crystal, space group, system, functional, remark, result, expt.
Ag2ZnSiS4, Pmn21, +1% biaxial strain in the (001) plane, r²SCAN, -, low-frequency dielectric constant 9, -
orthorhombic Ta₆Te₃S, "Amm2, #38", "-3% uniaxial deformation along [010], cell otherwise fixed", rVV10, -, minimum optical phonon frequency ω_min at the Γ point (imaginary modes negative) 44.17 cm⁻¹, -
ScCuSeTe, R-3m, -, PBEsol, -, hole conductivity effective mass (directional harmonic mean) 0.272 m_e, -
rhombohedral Na₂PbSnCl₆, "R3, #146", -, PET-OMAD-S (machine-learned potential), -, elastic modulus C44 7.54 GPa; polycrystalline Poisson's ratio ν (Hill average) 0.404; aggregate compressional wave velocity VP 2.694 km s⁻¹; vt (polycrystal) 1.081 km s⁻¹; ΘD (elastic) 119.9 K, -
rhombohedral KMg₄Bi₃, "R3̄m, #166", -, DD-r²SCANH, -, computed bandgap 0.8 eV, -
tetragonal NaHgSbS₄, "I4̄, #82", -, PET-MAD-S 1.6+D3(BJ) (machine-learned potential), without LO-TO splitting, ω_max(Γ) 378 cm⁻¹, -
monoclinic HfSn₃O₈, "Pm, #6", in the unit cell of HfTi₃O₈, PBEsol, without LO-TO splitting, ω_max(Γ) 872 cm⁻¹, -
rhombohedral GeSb₂STe₃, "R3m, #160", -, r²SCAN+rVV10, -, minimum optical phonon frequency ω_min at the Γ point (imaginary modes negative) 31.77 cm⁻¹, -
tetragonal Zr₂Al, "I4/mmm, #139", -, r²SCAN, -, electronic density of states near the Fermi level (within about 0.2 eV) 0.777 states/eV per atom; ⟨vF⟩ 3.927 10⁵ m/s; direction-averaged Drude plasma frequency 4.557 eV; unscreened plasma energy in the basal plane 4.904 eV; Drude plasma frequency for light polarized along c 3.768 eV; ρ0λ averaged over transport directions 11.42 10⁻¹⁶ Ω m², -
ZrTa5C6, P-3m1, -, r²SCAN-L, -, electronic density of states near the Fermi level (within about 0.4 eV) 0.300 states/eV per atom, -
monoclinic Na₅H₃F₂, "C2/m, #12", -, r²SCAN, -, hole conductivity effective mass (directional harmonic mean) 1.735 m_e, -
cubic iron monosilicide (FeSi), "Pm3̄m, #221", (111) plane strained biaxially by +1%, r²SCAN, -, lattice parameter along the a axis 2.736 Å; density ρ 6.804 g/cm3; average nearest-neighbor distance 2.339 Å; minimum distance from Si to its nearest neighbors 2.339 Å; maximum distance from Si to its first-shell neighbors 2.380 Å; strain perpendicular to the (111) plane -0.919 %, "FeSi (Pm-3m): a = 2.77 Å (film, X-ray diffraction); unstrained FeSi (P213): density 6.16 g/cm³ (X-ray)"